First-principles data

Ni, -0.75% (111) biaxial strain; PBEsol; net magnetization 0.59 μ_B/atom [expt.: unstrained Ni (Fm-3m): saturation moment per atom 0.6 μB (bulk value)]
GaAl2B2As5 (space group Imm2); mBJ; m_e* 0.37 m₀
HfSi2O6 (space group C2, monoclinic); PBE0; calculated minimum direct band gap 7.714 eV
TiNbC2 (space group P4/mmm); PBE; theoretical density 6.370 g/cm³; ⟨d_NN⟩ 2.199 Å; a 3.125 Å; unit-cell parameter c 4.398 Å; ⟨d⟩ from the Ti site to its 6 NNs 2.206 Å
ZrN (space group P63/mmc, hexagonal), under uniaxial strain of -0.5% in the [0001] direction; r2SCAN; density of states within about 0.2 eV of the Fermi energy 0.259 states/eV per atom; energy relative to the unstrained structure 0.524 meV/atom; stress along the uniaxial loading direction (positive for tension) -2.589 GPa
cubic SrSnO3, at a pressure of 8 GPa; PET-OMat-S (machine-learned potential); atomic volume 13.2 Å3/atom [expt.: SrSnO3 (Pnma) at ambient pressure: volume 13.13 Å³/atom (diffraction)]
Lu2CH2 (space group I-4m2, tetragonal); WC; calculated minimum direct band gap 1.431 eV
ZrNb5N6 (space group R32), +4.5% biaxial strain in the (10-10) plane; optB88-vdW; calculated energy band gap 0.00 eV